Computed values

## WOCl3 in Imm2
r2SCAN+rVV10 results
cell volume per atom: 22.4 Å³/atom

## CaPdSb in P63/mmc
r²SCAN results
cell volume per atom: 24.8 Å³/atom

## CsICl2 in R-3m
PBE results
cell volume per atom: 39.1 Å³/atom
experiment: volume = 35.27 Å³/atom (diffraction)

## KCoF3 in Pm-3m
r2SCAN+U results
cell volume per atom: 13.4 Å³/atom

## TlC6F in P3m1
r2SCAN+rVV10 results
cell volume per atom: 13.1 Å³/atom

## PaRhZn in P-6m2
r²SCAN results
cell volume per atom: 18.3 Å³/atom

## LiCaSi2 in Pnma
PBE results
cell volume per atom: 20.1 Å³/atom
experiment: volume = 20.26 Å³/atom (diffraction)

## PbF2 in P4/nmm
HSE06 results
cell volume per atom: 15.9 Å³/atom
experiment: PbF2 (Fm-3m): volume = 18.02 Å³/atom (diffraction)

## half-Heusler LiMgAs
HSE06 results
cell volume per atom: 19.5 Å³/atom

## CaEu4O5 in I4/m
r²SCAN results
cell volume per atom: 15.7 Å³/atom

## Tl5Te3 in I4/mcm
PBE results
cell volume per atom: 33.7 Å³/atom
experiment: volume = 31.37 Å³/atom (diffraction)

## TiCu4In in F-43m
r²SCAN results
cell volume per atom: 13.8 Å³/atom

## BaNpO3 in Pnma
PBE results
cell volume per atom: 17.0 Å³/atom

## MgTiH4 in P4/mmm, without spin polarization
r²SCAN results
cell volume per atom: 7.7 Å³/atom

## EuIn2 in Imma
PBE results
cell volume per atom: 28.7 Å³/atom
experiment: EuIn2 (P63/mmc): volume = 28.11 Å³/atom (diffraction)

## Na2PtO2 in Immm
r2SCAN+rVV10 results
cell volume per atom: 12.9 Å³/atom
experiment: volume = 13.71 Å³/atom (diffraction)

## Ac2Pt2In in P4/mbm
r²SCAN results
cell volume per atom: 27.0 Å³/atom

## Sr5Cd3 in I4/mcm
r²SCAN results
cell volume per atom: 39.5 Å³/atom
experiment: volume = 39.42 Å³/atom (diffraction)

## LaBe2H7 in Pa-3
r²SCAN results
cell volume per atom: 9.3 Å³/atom

## AgAuS in Fddd
r2SCAN+rVV10 results
cell volume per atom: 20.5 Å³/atom

## Ac2Cu2O5 in Pbam
r²SCAN results
cell volume per atom: 13.3 Å³/atom

## VCr2Si6 in C222
r²SCAN results
cell volume per atom: 11.9 Å³/atom

## EuPtCd in Pnma
r²SCAN results
cell volume per atom: 23.1 Å³/atom

## NaCa2Pt2 in Immm
r²SCAN results
cell volume per atom: 22.8 Å³/atom